Calculated properties

Ga₈Te₅Se₃ [Pm, No. 6]; rev-vdW-DF2; E_form -0.40 eV per atom
Ti2CoIr3 [Pmn21]; MACE-MPA-0 (machine-learned potential); Hill-averaged shear modulus GH 89.14 GPa; Hill Young's modulus EH 238.5 GPa; highest zone-center phonon frequency of the computed cell 257.7 cm^-1; enthalpy of mixing ΔH_mix from the Pnma end members TiIr₂ and TiCo₂ -9.015 meV atom⁻¹; Poisson's ratio from the Hill-averaged bulk and shear moduli 0.338; polycrystalline longitudinal elastic wave velocity vl 5.043 km s⁻¹
ilmenite-type MgGeO₃ [R3̄, No. 148]; CAM-B3LYP; calculated widest band gap in the vicinity of the Fermi level 9.124 eV; calculated electronic gap between occupied and empty levels 9.124 eV [measured: MgGeO3 (Pbca): optical gap = 5.68 eV (polycrystal, 295 K, diffuse reflectance)]
Ta₂Fe₃Sn [P6₃/mmc, No. 194]; mTASK; mean density of states in a window of roughly ±0.4 eV centred on EF 0.856 states/eV per atom; spin polarization P close to the Fermi level 20.62 %; maximum local spin moment 2.707 Bohr magnetons
V3Mo [Immm], (100) surface, 9.0 Å film; HSE06 (remark: doubtful: it includes the strain energy of another functional's geometry); E_surf 3.03 J/m2
MgHgS2 [Pna21], (010) surface, 8.1 Å film; PBEsol; E_surf 0.37 J/m2
BeCdSn2As4 [I-4], (100) surface, 8.7 Å film; PBEsol; E_surf 0.75 J/m2
ZrNbSe₃Te [Pm, No. 6]; rVV10; E_form -0.90 eV per atom
L12 TaIr3 [Pm-3m]; HSE06; mean density of states in a window of roughly ±0.4 eV centred on EF 0.224 states/eV per atom
Sn3Te [P4/mmm]; PBEsol; mean density of states in a window of roughly ±0.4 eV centred on EF 0.449 states/eV per atom
SnTeO₅ [C2/c, No. 15]; r2SCAN; strong-absorption onset (α = 10 μm⁻¹) 3.026 eV; reflectivity at 589 nm 13.56 %; index of refraction at 589 nm 2.159; extinction coefficient at 589 nm 0.107; index of refraction at 193 nm 1.992; extinction coefficient at 193 nm 0.294
Zr₂AuHg [Fmmm, No. 69]; r2SCAN; mean density of states in a window of roughly ±0.4 eV centred on EF 0.935 states/eV per atom